Computed values

simple cubic germanium; WC; electronic DOS in a window of about ±0.2 eV centered on the Fermi energy: 0.483 states/eV per atom; mean carrier speed at the Fermi energy: 14.15 10⁵ m/s
Zn$_4$CdMgO$_6$ (P2/m), -0.8% isotropic strain within the (001) plane; HSE06@PBE; calculated lowest direct band-gap energy E$_{dir}$: 2.752 eV
gold monoiodide (AuI), 2D sheet; DFT-PBE; E$_{vac}$ − E$_{CBM}$: 2.92 eV
VWCrO$_6$ (P$\bar{4}$2$_1$m), -1.2% isotropic strain within the (001) plane; DFT-PBEsol; a-axis lattice constant: 4.542 Å; unit-cell edge length c: 8.832 Å; ρ: 6.977 g/cm^3; ⟨d$_{NN}$⟩: 1.921 Å; min. W–1NN distance: 1.923 Å; maximum first-shell bond length around tungsten: 1.951 Å
MoSn2S2Se4 (P-3m1), at 1.5 GPa; rev-vdW-DF2; (V − V$_0$)/V$_0$: -3.894 %
Mg2CdZnO4 (Pm); DFT-PBE (remark: doubtful); hole conductivity effective mass (directional harmonic mean): 0.727 m_e
InSbPAs (Pmm2), -0.75% isotropic strain within the (010) plane; DFT-PBEsol; cell volume per atom: 22.2 Å3/atom
AlFeLa$_2$O$_6$ (R$\bar{3}$), -1.5% [0001] uniaxial strain; DFT-PBEsol (remark: doubtful); net spin moment: 0.23 μB/atom
AlNiRbF$_6$ (Imma); PBE+U; net spin moment: 0.00 μB/atom
Ga$_5$B$_2$N$_7$ (R3m); DFT-PBEsol; ΔE$_f$: -0.52 eV atom⁻¹
epsilon-FeSi (P213); PET-OMat-S (machine-learned potential); cell volume per atom: 11.0 Å3/atom
InBP$_2$ (P3m1); PET-MAD-S 1.6 (machine-learned potential); cell volume per atom: 18.1 Å3/atom
SnZnCl$_6$, 2D sheet; DFT-PBEsol (remark: without LO-TO splitting); top zone-centre optical mode: 324 cm^-1
L12 lanthanum tristannide; DFT-PBE; cell volume per atom: 27.9 Å3/atom [measured: volume = 27.17 Å³/atom (diffraction)]
bismuth(III) telluride (Bi$_2$Te$_3$), 2D sheet, ε$_{biax}$ = +2% in plane; DFT-PBE; strain energy E$_s$: 5.405 meV per atom; average in-plane stress (tensile positive): 1.240 N/m
GeZn$_2$PAs (P4mm); LAK (remark: doubtful: so small a gap may close between the k-points); calculated bandgap: 0.08 eV
B2 RuAl (Pm-3m), at 7.5 GPa; LDA (VWN); electronic DOS in a window of about ±0.2 eV centered on the Fermi energy: 0.765 states/eV per atom; mean carrier speed at the Fermi energy: 5.747 10⁵ m/s; direction-averaged ω$_p$: 7.922 eV; orientationally averaged ρλ figure of merit: 5.499 10⁻¹⁶ Ω m²
SnMgS$_2$ (P4mm); DFT (LDA); lowest zone-center optical phonon frequency (negative if imaginary): 55.73 cm^-1
ordered Ge$_{1.5}$Si$_{1.5}$N$_4$ (Pm); CHGNet 0.3.0 (machine-learned potential); cell volume per atom: 11.7 Å3/atom
AlB5As6 (Amm2); PBE+D3(BJ); cell volume per atom: 18.8 Å3/atom
LiBaGaF6 (P-31c), +1% uniaxial strain along [0001]; PBE+D3; calculated bandgap: 6.13 eV
Zn2SeTe (R3m); DFT-PBEsol (remark: without LO-TO splitting); top zone-centre optical mode: 212 cm^-1
GeGa$_4$Te$_7$ (P$\bar{3}$m1); MS2; electronic DOS in a window of about ±0.4 eV centered on the Fermi energy: 0.428 states/eV per atom
rhombohedral potassium niobium oxide; MACE-MPA-0+D3(BJ) (machine-learned potential); cell volume per atom: 13.4 Å3/atom [measured: KNbO3 (P4mm): volume = 12.98 Å³/atom (diffraction)]